{"formula": "Cd2HgSe2Te", "sg": "Cm", "case": "(010) surface, 8.8 Å film", "xc": "HISS", "calculated band gap [eV]": 2.16}
{"formula": "MnMg2Se3", "sg": "Imm2", "case": "(100) face, t_film = 4.2 Å", "xc": "optPBE-vdW", "remark": "not the ground state", "calculated band gap [eV]": 1.36}
{"formula": "Y3Se2", "sg": "R-3c", "xc": "rMS-RPBEl", "calculated band gap [eV]": 0.00}
{"formula": "AlHg2RbTe4", "sg": "I222", "xc": "DFT-PBEsol", "calculated band gap [eV]": 0.96}
{"formula": "Ru4Co", "case": "(0001) film, about 11 Å thick ({111} on the underlying cubic axes), with Ir for the outermost Ru", "xc": "DFT-HSE06", "calculated band gap [eV]": 0.00}
{"formula": "K2NiF4-type Ca2GeO4", "sg": "I4/mmm", "xc": "vdW-DF3-opt2", "calculated band gap [eV]": 3.22}
{"formula": "Sr8N4O", "sg": "F-43m", "case": "(001) face, t_film = 5.4 Å", "xc": "DFT-HSE06", "calculated band gap [eV]": 0.00}
{"formula": "CuZrGe", "sg": "Pnma", "xc": "HISS", "calculated band gap [eV]": 0.00}
{"formula": "MnS2", "sg": "R-3m", "case": "2D slab, 2 ML", "xc": "rMS-RPBEl", "calculated band gap [eV]": 0.00, "experiment": "bulk MnS2 (Pa-3): band gap = 2.0 eV (approximate value quoted from Zhou et al.)"}
{"formula": "W3Nb3Ta4", "sg": "Amm2", "xc": "DFT-HSE06", "calculated band gap [eV]": 0.00}
{"formula": "Cd2SiF8", "sg": "C2/m", "xc": "DD-r²SCANH", "calculated band gap [eV]": 9.07}
{"formula": "Ni2VGe", "sg": "P21/m", "xc": "DFT-HSE06", "calculated band gap [eV]": 0.00}